DFT results

Co6FeMn in Amm2, orthorhombic
functional: r2SCAN
calculated bandgap: 0.00 eV

perovskite ZrLaO2N
functional: r2SCAN
calculated bandgap: 2.06 eV
measured: band gap = 2.8 eV

FeSrO4 in I41/a, tetragonal
functional: HSE06
calculated bandgap: 3.08 eV

LiGeTe2 in P-1
functional: HSE06
calculated bandgap: 1.09 eV

ScBiTeO6 in P-31c, trigonal
functional: HSE06
calculated bandgap: 3.45 eV

CsSbS2 in P21/c
functional: HSE06+D3
calculated bandgap: 2.66 eV

BaSrZr2O6 in P4/mmm
functional: r2SCANh
calculated bandgap: 4.66 eV

Hg5OS4 in I-4m2, tetragonal
functional: HSE06
calculated bandgap: 0.00 eV

Tl4PbTe3 in I4/mcm
functional: r2SCANh
calculated bandgap: 0.75 eV
measured: band gap = 0.19 eV (tetragonal, single crystal, ellipsometry / UV-vis diffuse reflectance)

NiRuF6 in R-3
functional: HSE06
calculated bandgap: 2.44 eV

ErAsTe in Pnma
functional: HSE06
remark: 4f levels left out
calculated bandgap: 0.62 eV

NbS2BrCl in P-1, triclinic
functional: r2SCAN+rVV10
calculated bandgap: 1.69 eV

Zr3Y4O12 in P-1, triclinic
functional: DD-r2SCANH with spin-orbit coupling
calculated bandgap: 6.83 eV

Mg2In2S5 in P-3m1
functional: HSE06
calculated bandgap: 2.13 eV

In3Pd2Mg in Cmcm, orthorhombic
functional: r2SCAN
calculated bandgap: 0.00 eV

In4Zr3Li in P4/mmm, tetragonal
functional: r2SCAN+rVV10
calculated bandgap: 0.00 eV

Ba2SnTe3 in Pnma
functional: HSE06
calculated bandgap: 1.29 eV

Ga4Ba3O9 in P-1, triclinic
functional: HSE06
calculated bandgap: 4.69 eV

BiTlSe2 in R-3m, rhombohedral
functional: r2SCAN+rVV10
calculated bandgap: 0.34 eV

Ca2Si2Sb3P in C2, monoclinic
functional: r2SCANh
calculated bandgap: 1.17 eV

Bi4Sb3Te in R3m, rhombohedral
functional: r2SCAN+rVV10
calculated bandgap: 0.00 eV

LuSbS3 in P21/m
functional: HSE06
calculated bandgap: 1.57 eV

Sc2Ti2O7 in C2/m
functional: an optimally tuned hybrid
calculated bandgap: 6.11 eV

BeAl2S4 in I-42m
functional: r2SCAN+rVV10
calculated bandgap: 3.37 eV

Zn2MgO3 in Cmc21, orthorhombic
functional: DD-r2SCANH with spin-orbit coupling
calculated bandgap: 4.70 eV
measured: Zn2MgO3 (alloy, P63mc): band gap = 3.99 eV (film, optical transmission)

InAsO3 in Pnma
functional: HSE06
calculated bandgap: 3.33 eV

HfCdO3 in Pnma, orthorhombic
functional: DD-RSH-CAM with spin-orbit coupling
calculated bandgap: 4.97 eV

PbS2 in R-3m
functional: HSE06
calculated bandgap: 0.84 eV

corundum-type Ga2O3
functional: DD-r2SCANH with spin-orbit coupling
calculated bandgap: 5.84 eV
measured: band gap = 5.1 eV (α, corundum)

monoclinic Gd2O3 in C2/m
functional: HSE06
calculated bandgap: 5.29 eV
measured: optical gap = 5.1 eV (roughly, at an unstated temperature, by electron energy-loss spectroscopy, on a thinned polycrystal)

Rb3Y(BO3)2 in P-3m1
functional: HSE06
calculated bandgap: 4.52 eV

In8As7P in F-43m, cubic
functional: HSE06
calculated bandgap: 0.53 eV